Simulation summary

BaMnSO2 (space group P4/mmm) was studied in DFT (LDA), where its volume equals 14 Å³/atom.
Within DFT-PBE, tungsten molybdenum oxide (W2MoO9) (space group Cmmm) (-1% axial strain in the [100] direction) is found to have a calculated smallest direct gap of 1.039 eV.
LaScIr4 (space group F-43m) was studied in DFT-PBEsol, where its lattice constant a equals 7.503 Å, its density equals 14.98 g/cm³ and its mean distance to the nearest neighbour equals 2.799 Å.
Within AM05, YMn3Hf3Ge6 (space group P6mm) is found to have a density of states within about 0.4 eV of the Fermi level of 0.655 states/eV per atom, a spin polarisation near the Fermi level of -0.49 % and a largest spin moment on one atom of 2.051 μB.
Within DFT-PBE, intermetallic PtAgCuAl (space group Pmmm) is found to have a density of states within about 0.2 eV of the Fermi level of 0.374 states/eV per atom and a mean Fermi velocity of 7.055 10⁵ m/s.
Within PBE+D3(BJ), ordered WSe1.25Te0.75 (space group Cm) (under biaxial strain of +1.6% in the (100) plane) (remark: doubtful) is found to have a mean electron effective mass of 0.50 m_e.
Within vdW-DF-cx, MoPt2-type VPt2 is found to have a volume of 14 Å³/atom. As measured, VPt2 (Immm) has a volume of 14.39 Å³/atom (diffraction).
Hf2Zr3O10 (space group R-3m) (+2% biaxial strain in the (0001) plane) was studied in SevenNet-l3i5 (machine-learned potential), where its energy relative to the unstrained cell equals 7.346 meV/atom and its mean in-plane stress, positive in tension equals 5.153 GPa.